DFT results

[PBE+D3(BJ)] Al4Se3S (space group P3m1), biaxially strained by +1.6% in the (0001) plane: electron effective mass m* = 0.46 m0
[HSEsol] phenacite-type germanium nitride, P63/m symmetry prior to optimization: calculated band-gap energy = 3.67 eV
[PET-OMat-S (machine-learned potential)] Sc3AlGe (space group Pm-3m): volume per atom = 25.4 Å³ per atom
[PET-MAD-S 1.6+D3(BJ) (machine-learned potential)] potassium nitrate (space group Pmmn), P21/m symmetry prior to optimization: volume per atom = 13.3 Å³ per atom [measured: KNO3 (R3m): volume 15.92 Å³/atom (diffraction)]
[PBEsol] jadeite (NaAlSi2O6): D_calc = 3.272 g/cc, ⟨dNN⟩ = 1.729 Å, a-axis lattice constant = 9.502 Å, length of lattice vector b = 8.613 Å, c-axis length = 5.261 Å, β (conventional cell) = 107.6 deg [measured: density 3.32 g/cm³ (jadeite, approximate value), a = 9.428, b = 8.565, c = 5.226 Å (single crystal, single-crystal X-ray diffraction, on the paper's own axes)]
[LAK] BaCdPb2 (space group Amm2): calculated band-gap energy = 0.00 eV
[MACE-MPA-0 (machine-learned potential)] YIn2N3 (space group P-3m1): lowest ω_opt(Γ) (< 0 if imaginary) = 80.07 cm⁻¹
[PBEsol] ScMnSi (space group P-62m), spins ferromagnetic: a-axis lattice constant = 6.463 Å, c-axis length = 3.754 Å, D_calc = 4.695 g/cc, ⟨dNN⟩ = 2.529 Å [measured: ScMnSi (Fe2P type, P-62m): a = 6.551, c = 3.861 Å (X-ray diffraction), density 4.44 g/cm³ (X-ray density, X-ray diffraction)]
[PBE] cubic hafnium oxide (space group Fm-3m): D_calc = 10.71 g/cc [measured: density 10.3 g/cm³ (fluorite, high-temperature phase)]
[MACE-MPA-0 (machine-learned potential)] Ni2Cu2InGa (space group P-6m2): E_form = -0.06 eV/atom
[PBE] thortveitite-type indium disilicate, biaxially strained by +1% in the (001) plane (remark: doubtful): directionally averaged hole effective mass (harmonic mean) = 4.956 m0
[Stillinger-Weber (force field)] HgCdSSe (space group P3m1): bulk modulus B = 59 GPa
[r2SCAN] InGaNAs (space group R3m): density of electronic states g(E) within roughly 0.2 eV on either side of the Fermi level = 0.085 states/eV per atom
[PBEsol] WMoO6, 2D form: calculated band-gap energy = 1.13 eV
[Vashishta (force field)] silica (space group I-4m2), biaxially strained by +1.5% in the (100) plane: E_strained − E_unstrained = 1.422 meV atom⁻¹, average in-plane stress (tensile positive) = 0.720 GPa
[PBEsol] fct iron platinum, biaxially strained by +1.5% in the (001) plane: density of electronic states g(E) within roughly 0.2 eV on either side of the Fermi level = 0.683 states/eV per atom, mean Fermi speed = 4.881 10⁵ m/s, spin polarization near the Fermi level = -40.36 %, maximum spin magnetic moment on a single atom = 2.897 μB, E_strained − E_unstrained = 6.002 meV atom⁻¹, average in-plane stress (tensile positive) = 4.499 GPa [measured: FePt (P4/mmm): ordered moment 2.8 μB (for Fe, by neutron diffraction, on a bulk sample)]